Calculated properties

formula & space group & case & theory & remark & result & experiment \\
\hline
Pt₃SnS₈ & C2/m, #12 & (100) biaxial strain, ε = -1.2% & PBE0 & - & calculated min. direct gap 2.631 eV & - \\
PdNiCa₂O₆ & R3̄, #148 & R3̄-ordered, unlike-pair fraction 100% & PBEsol+U & - & direction-averaged hole mass mh (harmonic mean) 4.544 m_e & - \\
VTiS₂Se₂ & P3̄m1, #164 & - & LDA & doubtful & volume 18 Å3/atom & - \\
C8H9NSe & P-1 & +1.5% biaxial strain in the (001) plane & rVV10 & doubtful & direction-averaged hole mass mh (harmonic mean) 3.469 m_e & - \\
Ni₁₂PdFe₃ & P4/mmm, #123 & - & PET-OMat-S (machine-learned potential) & - & bulk elastic modulus 179 GPa & - \\
Ga₃CoSc₃Ge₂ & P6̄2m, #189 & +0.75% [11̄00] uniaxial strain & PBEsol & - & volume 16 Å3/atom & - \\
AlCo₇ & Fm3̄m, #225 & - & PBEsol & - & magnetic moment 1.2 μB per atom & - \\
Fe₄MnV₅ & P4/mmm, #123 & - & PBEsol & doubtful & magnetic moment 0.3 μB per atom & - \\
MoTiNbS₆ & P3m1, #156 & - & r2SCAN+D3(BJ) & - & volume 19 Å3/atom & - \\
Al₆NiIrRu₄ & P4mm, #99 & - & SevenNet-l3i5 (machine-learned potential) & - & E_form -0.7 eV/atom & - \\
VRe8 & I4/mmm & - & HSE03 & - & N(E) within ~0.2 eV of EF 0.738 states/eV per atom & - \\
ordered Mg₀.₂₅Hg₀.₅Zn₀.₂₅Te & P3m1, #156 & - & mTASK & - & calculated band gap Eg 1.0 eV & - \\
RhYLiSb & F4̄3m, #216 & - & AM05 & - & volume 18 Å3/atom & - \\
face-centered cubic metallic lithium & - & - & LDA & - & volume 19 Å3/atom & volume = 21.35 Å³/atom (diffraction) \\
CdYCsCl₆ & P312, #149 & - & PBEsol & - & bulk elastic modulus 15 GPa & - \\
CuRu₄Ta₃ & Pmmm, #47 & - & PBEsol+DMFT & - & calculated band gap Eg 0.0 eV & - \\